Hf2Mn4Al3 intermetallic (P-3m1, trigonal); DFT (PBEsol); ΔEf: -0.26 eV atom⁻¹
TiPtNiHg intermetallic (I-4m2, tetragonal); hybrid DFT (HSE06) (remark: doubtful: it includes the strain energy of another functional's geometry); ΔEf: -0.42 eV atom⁻¹
LiVTe2 (lithium vanadium telluride) (P63/mmc, hexagonal); hybrid DFT (HSE06); ΔEf: -0.61 eV atom⁻¹
nickel diselenide (P63/mmc, hexagonal); OFR2 (remark: doubtful: it includes the strain energy of another functional's geometry); ΔEf: -0.16 eV atom⁻¹ [experiment: NiSe2 (Pa-3): formation enthalpy -115.5 kJ/mol (298.15 K, direct reaction calorimetry)]
Sc4PdPt2Ga intermetallic (R-3m, rhombohedral); r2SCAN-L; ΔEf: -0.99 eV atom⁻¹
Sc4C3P (R-3m, rhombohedral); PET-OMat-S (machine-learned potential); ΔEf: -0.52 eV atom⁻¹
Ca2CoOsO6 (I4/m); DFT (r2SCAN); ΔEf: -2.05 eV atom⁻¹
Ba2BiTaO6 (C2/m); MS2 (remark: doubtful: it includes the strain energy of another functional's geometry); ΔEf: -2.69 eV atom⁻¹
Al2In6P2Sb5As (Cm, monoclinic); hybrid DFT (HSE06) (remark: doubtful: it includes the strain energy of another functional's geometry); ΔEf: -0.26 eV atom⁻¹
ScGaCl6 (scandium gallium chloride) (C2, monoclinic); DFT (r2SCAN) (remark: doubtful: it includes the strain energy of another functional's geometry); ΔEf: -1.84 eV atom⁻¹
LuAgCuAl intermetallic (F-43m, cubic); hybrid DFT (HSE06); ΔEf: -0.33 eV atom⁻¹
MgCu2SiSe4 (I-42m, tetragonal); OFR2; ΔEf: -0.56 eV atom⁻¹
HfPdMn intermetallic (I4mm, tetragonal); PET-OMat-S (machine-learned potential) (remark: not the ground state); ΔEf: -0.32 eV atom⁻¹
Hf5Mo4Fe intermetallic (P4/mmm, tetragonal); DFT (r2SCAN); ΔEf: 0.02 eV atom⁻¹
lithium uranate (I4/mmm, tetragonal); DFT (PBEsol); ΔEf: -2.54 eV atom⁻¹ [experiment: Li2UO4 (Pnma): formation enthalpy -1968.2 kJ/mol (298.15 K)]
V6MnCo (Cmmm), Cmmm order; DFT (PBEsol); ΔEf: -0.17 eV atom⁻¹
BaInP (barium indium phosphide) (P63/mmc, hexagonal); hybrid DFT (HSE06) (remark: doubtful: it includes the strain energy of another functional's geometry); ΔEf: -0.53 eV atom⁻¹
uranium arsenide (P63/mmc, hexagonal), optimized from the NiAs prototype; DFT-LDA; ΔEf: -0.33 eV atom⁻¹ [experiment: UAs (Fm-3m): formation enthalpy -234.3 kJ/mol (298.15 K, National Bureau of Standards selected thermochemical value)]
Cd3Zn5S6Te2 (P3m1, trigonal); PET-OMAD-S (machine-learned potential); ΔEf: -0.61 eV atom⁻¹
ZnTiCl6 (R-3); DFT (r2SCAN); ΔEf: -1.55 eV atom⁻¹
Au5In2 intermetallic (Cccm, orthorhombic); WC (remark: doubtful: it includes the strain energy of another functional's geometry); ΔEf: -0.13 eV atom⁻¹
Fe3Co4Si (I4/mmm); optB86b-vdW (remark: doubtful: it includes the strain energy of another functional's geometry); ΔEf: -0.18 eV atom⁻¹
SrPdBi2O6 (strontium palladium bismuth oxide) (R3, rhombohedral); MACE-MPA-0 (machine-learned potential); ΔEf: -1.42 eV atom⁻¹
Mg3Co4Ga intermetallic (P4/mmm, tetragonal); DFT (PBEsol); ΔEf: 0.10 eV atom⁻¹
Ag2Te3 (silver telluride) (R-3m, rhombohedral); r2SCAN+D3(BJ)-ATM+SOC; ΔEf: 0.01 eV atom⁻¹
LaTlS2 (R-3m); DFT (PBEsol); ΔEf: -1.50 eV atom⁻¹
TaNi3AlGa intermetallic (Pmmm, orthorhombic); DFT (r2SCAN); ΔEf: -0.43 eV atom⁻¹
Sn4SSe2Te (P4/mmm, tetragonal); SG4; ΔEf: -0.39 eV atom⁻¹
Ti5Co2 intermetallic (C2/c, monoclinic); hybrid DFT (HSE06) (remark: doubtful: it includes the strain energy of another functional's geometry); ΔEf: -0.04 eV atom⁻¹
Mo2WNi3AlGe2 (Pm, monoclinic); DFT (r2SCAN); ΔEf: -0.09 eV atom⁻¹
Na2GaI3 (sodium gallium iodide) (C2/c, monoclinic); hybrid DFT (HSE06); ΔEf: -1.11 eV atom⁻¹
Hf2TaS2Se4 (Cm); r2SCAN+D3(BJ) (remark: doubtful: it includes the strain energy of another functional's geometry); ΔEf: -1.43 eV atom⁻¹